First-principles data

When P substituting for Te (next to 3 Ga) in InGaTe2 (P-6m2) (1 in 16) is calculated with PBE+D3 (remark: doubtful), the net spin magnetic moment per cell is 0.000 μ_B and the largest local magnetic moment (spin contribution) is 0.000 μ_B. We ran PET-OMat-S (machine-learned potential) on gallium-site lead (site 3 of 3) in rhombohedral Ga5AlAs3Sb3 (No. 146) (site fraction 1/10) and found that its ΔE_sub is 1.16 eV. We ran PET-OMat-S (machine-learned potential) on an orthorhombic FeCoB2(100) slab (No. 31) (6.0 Å thick film) and found that its surface energy σ is 2.98 J m-2. When a trigonal Si2CGe(11-20) slab (No. 156) (5.2 Å thick film) is calculated with PBEsol+D3(BJ), the density of states within about 0.2 eV of the Fermi energy is 0.428 states/eV per atom. We ran AM05 on the (110) surface of TiAl (Pmmm) (4.7 Å film) (remark: doubtful: it includes the strain energy of another functional's geometry) and found that its surface energy σ is 1.67 J m-2. When a sheet of SnSb2Te4 (R-3m) (1 layer) is calculated with r²SCAN+rVV10, the electron affinity is 4.21 eV. When NiAl2O4 (Fd-3m) is calculated with PBEsol, the mean atomic volume is 9.4 A^3/atom. We ran PBEsol on an orthorhombic ordered Zr0.5Ti0.5Si(010) slab (No. 26) (15.4 Å thick film) and found that its WF is 3.80 eV. We ran r2SCAN on the (001) surface of TiO2(B) (C2/m) (12.4 Å film) and found that its electron affinity is 4.26 eV. As measured, TiO2 (phase not stated) has an electron affinity of 3.9 eV. When a trigonal Pb6S5Se(10-10) slab (No. 164) (3.6 Å thick film) is calculated with PET-OMat-S (machine-learned potential), the surface energy σ is 0.36 J m-2. We ran LDA on orthorhombic AlB2N3 (No. 36) and found that its theoretical largest gap near EF is 4.127 eV and its theoretical gap between the highest occupied and lowest unoccupied levels is 4.127 eV. When an orthorhombic AuAl(001) slab (No. 62) (9.4 Å thick film) is calculated with PBEsol, the surface energy σ is 1.36 J m-2. When cubic LiAlF4 (No. 215) is calculated with vdW-DF-cx, the mean atomic volume is 12.3 A^3/atom. When osbornite (TiN) is calculated with PBEsol, the density of states within about 0.2 eV of the Fermi energy is 0.404 states/eV per atom and the mean Fermi velocity ⟨vF⟩ is 7.307 10⁵ m/s. When an orthorhombic ordered Ge0.5Si0.5O2(100) slab (No. 31) (8.4 Å thick film) is calculated with HSE06@PBE, the theoretical minimum direct band gap is 2.909 eV. When the (11-20) surface of ScInN2 (P3m1) (3.5 Å film) is calculated with PBEsol, the IP is 4.55 eV. We ran LDA on the (11-20) surface of TaMoC2 (P-6m2) (8.8 Å film) and found that its density of states within about 0.2 eV of the Fermi energy is 0.554 states/eV per atom. When orthorhombic Al4Sb3Bi (No. 25) is calculated with PET-MAD-S 1.6 (machine-learned potential), the modulus of rigidity (Hill average) is 26.36 GPa, the isotropic Young's modulus in the Voigt–Reuss–Hill (VRH) scheme is 67.18 GPa, the highest Gamma-point phonon wavenumber of the calculated cell is 330.6 cm⁻¹, the Poisson's ratio (Voigt–Reuss–Hill average) is 0.274, the longitudinal wave velocity of the polycrystalline aggregate is 4.252 km/s and the transverse wave speed cT in a polycrystalline solid is 2.371 km/s. We ran PBEsol on thortveitite-type In2Si2O7 and found that its unit-cell parameter a is 6.634 Å, its lattice parameter b is 8.658 Å and its unit cell dimension c is 4.732 Å. Measurements on it find a = 6.626, b = 8.604, c = 4.707 Å (single crystal, 300 K, single-crystal X-ray diffraction, on the paper's own axes). We ran HSE06@PBE on oxygen-site nitrogen in rutile-type ZrO2 (No. 136) (site fraction 1/16) and found that its theoretical largest gap near EF is 2.611 eV, its theoretical gap between the highest occupied and lowest unoccupied levels is 2.264 eV, its net spin magnetic moment per cell is 1 μ_B and its largest local magnetic moment (spin contribution) is 0.258 μ_B. When undoped ZrO2 (phase not stated) is measured, the band gap is 5.83 eV. We ran PBEsol on an orthorhombic PtSi(010) slab (9.0 Å thick film) and found that its average nearest-neighbor distance ⟨dNN⟩ is 2.378 Å, its separation of the film's two opposite outermost atomic planes is 7.173 Å and its min. internuclear distance is 2.337 Å. We ran LAK on phosphorus-site silicon (site 3 of 5) in monoclinic In2GaAl2P5 (No. 8) (site fraction 1/15) (remark: doubtful: it includes the strain energy of another functional's geometry) and found that its ΔE_sub is 2.32 eV. When a neutral Al vacancy (6-fold site) in Pt2Al3 (P-3m1) (45-atom cell, Al-rich) is calculated with r2SCAN (remark: doubtful), the formation energy is 2.39 eV. When a neutral N vacancy (next to 1 Al and 3 Ga) in GaAl2N3 (P3m1) (24-atom cell, from the pure elements) is calculated with PBE (remark: doubtful: it includes the strain energy of another functional's geometry), the formation energy is 3.42 eV. We ran PBE on CaIrSi3 (I4mm) and found that its density of states within about 0.4 eV of the Fermi energy is 0.367 states/eV per atom. We ran PBE on germanium-site antimony in zinc-blende Si0.5Ge0.5 (No. 216) (site fraction 1/16) and found that its theoretical largest gap near EF is 0.523 eV and its theoretical gap between the highest occupied and lowest unoccupied levels is 0.000 eV. Measurements on Si0.5Ge0.5 (alloy, amorphous) find an optical gap of 1.43 eV (film, hydrogenated a-Si,Ge:H, about 50 at.% Ge, magnetron sputtered, Tauc plot). When hafnium-site scandium in B2 HfCo (site fraction 1/16) is calculated with PBEsol (remark: not the ground state), the density of states within about 0.4 eV of the Fermi energy is 0.964 states/eV per atom and the spin polarization near the Fermi level is -5.21 %. When the neutral oxygen interstitial in simple cubic Ge (32 atoms per supercell) is calculated with PBE, the density of states within about 0.4 eV of the Fermi energy is 0.502 states/eV per atom. We ran HSE06 on rhombohedral BaTiO3 and found that its theoretical bandgap energy is 4.04 eV. Experimentally, BaTiO3 (perovskite) has a band gap of 3.4 eV (thermal gap (electron-hole ionisation enthalpy), extrapolated to 0 K). We ran rVV10 on an ultrathin sheet of monoclinic FePTe3 (No. 12) (thickness of 2 layers) (remark: doubtful) and found that its average nearest-neighbor distance ⟨dNN⟩ is 2.515 Å, its distance between the outermost atomic planes is 9.494 Å and its mean layer spacing is 6.420 Å. When Ga3Al3Sb5P (Cm) is calculated with PBE+D3(BJ), the conduction-band effective mass is 0.20 mₑ. When a monoclinic ZrTi5N6(010) slab (No. 12) (9.2 Å thick film) is calculated with PBE, the density of states within about 0.2 eV of the Fermi energy is 0.381 states/eV per atom.